Simulation summary

[MACE-MPA-0 (machine-learned potential)] ordered Cd0.5Mg0.5S0.75Se0.25 in P3m1: second-order elastic constant C44 = 14.47 GPa, ν (Hill average) = 0.355, polycrystalline longitudinal elastic wave velocity v_l = 4.414 km/s, polycrystalline shear wave velocity = 2.094 km/s, Debye temperature from elastic constants = 237.4 K
[PBEsol] NbTiMo2 in Fm-3m: second-order elastic constant C44 = 36.22 GPa, orientationally averaged unscreened plasma frequency = 7.836 eV, ⟨ρλ⟩ (orientational average) = 5.175 10⁻¹⁶ Ω m², ν (Hill average) = 0.389, polycrystalline longitudinal elastic wave velocity v_l = 5.623 km/s, polycrystalline shear wave velocity = 2.399 km/s
[LDA] bcc V: second-order elastic constant C44 = 9.61 GPa, ν (Hill average) = 0.439, polycrystalline longitudinal elastic wave velocity v_l = 6.000 km/s, polycrystalline shear wave velocity = 1.984 km/s, Debye temperature from elastic constants = 289.2 K [measured: C44 42.6 GPa (single crystal, 300 K), Poisson's ratio 0.36 (commercial-purity metal), longitudinal speed of sound 6000 m/s (bcc), transverse speed of sound 2774 m/s, or 2.774 km/s (293 K), Debye temperature 390 K]
[PET-MAD-S 1.6+D3(BJ) (machine-learned potential)] ordered Cd0.25Zn0.75S0.75Se0.25 in P3m1: second-order elastic constant C44 = 21.09 GPa, ν (Hill average) = 0.331, polycrystalline longitudinal elastic wave velocity v_l = 4.707 km/s, polycrystalline shear wave velocity = 2.368 km/s, Debye temperature from elastic constants = 284.9 K